HfPtSSe3 (space group Pm) | LDA | K_0 51 GPa
AuCo (space group P4/mmm, no. 123) | RPBE | K_0 147 GPa
indium monophosphide | GFN1-xTB (tight binding) | K_0 68 GPa [experiment: bulk modulus = 71.1 GPa (zincblende, ultrasonic)]
Ac3La (space group Pm-3m, no. 221) | PBEsol | K_0 27 GPa
HgCdRb2F6 (space group Fm-3m, no. 225) | RPBE | K_0 56 GPa
In2S2Se (space group C2) | PBE | K_0 67 GPa
Mo2W3Hf3N8 (space group Pm, no. 6) | PET-OMat-S (machine-learned potential) | K_0 318 GPa
Zn3CdMgS5 (space group R3m, no. 160) | PET-OMat-S (machine-learned potential) | K_0 61 GPa
ReLiSrBaO6 (space group F-43m, no. 216) | LDA | K_0 117 GPa
Al6P2NAs3 (space group P31m, no. 157) | PBE | K_0 84 GPa
Zn2Hg2CdTe5 (space group Cm, no. 8) | Stillinger-Weber (force field) | K_0 47 GPa
Ga3In2YN6 (space group P31m, no. 157) | GFN1-xTB (tight binding) | K_0 81 GPa
Sr3Fe2O5 (space group Immm) | PBEsol | K_0 103 GPa
Zn3CdO4 (space group Cm, no. 8) | MACE-MPA-0 (machine-learned potential) | K_0 114 GPa
rock-salt SnSe (space group Fm-3m) | PBEsol | K_0 59 GPa [experiment: SnSe (alpha-SnSe, GeS type, orthorhombic Pnma): bulk modulus = 31.1 GPa (synchrotron powder XRD in DAC)]
Ti3CN2 (space group P-3m1, no. 164) | SevenNet-0 (machine-learned potential) | K_0 293 GPa
WBa2TeO8 (space group I-4, no. 82) | PBEsol | K_0 62 GPa
In4SeS3 (space group Pm-3m) | PBEsol | K_0 64 GPa
nickel | PBEsol | K_0 231 GPa [experiment: bulk modulus = 190 GPa (adiabatic)]
CsK3Cl2I2 (space group I4/mmm) | PBEsol | K_0 13 GPa
Sb2GaAl2As5 (space group Cm, no. 8) | PET-MAD-S 1.6 (machine-learned potential) | K_0 46 GPa
GeSi11 (space group P-4m2, no. 115) | GFN1-xTB (tight binding) | K_0 83 GPa
NbTaAsP (space group Imm2, no. 44) | PET-OMat-S (machine-learned potential) | K_0 181 GPa
ZrHfN2 (space group P3m1, no. 156) | PET-OMAD-S (machine-learned potential) | K_0 254 GPa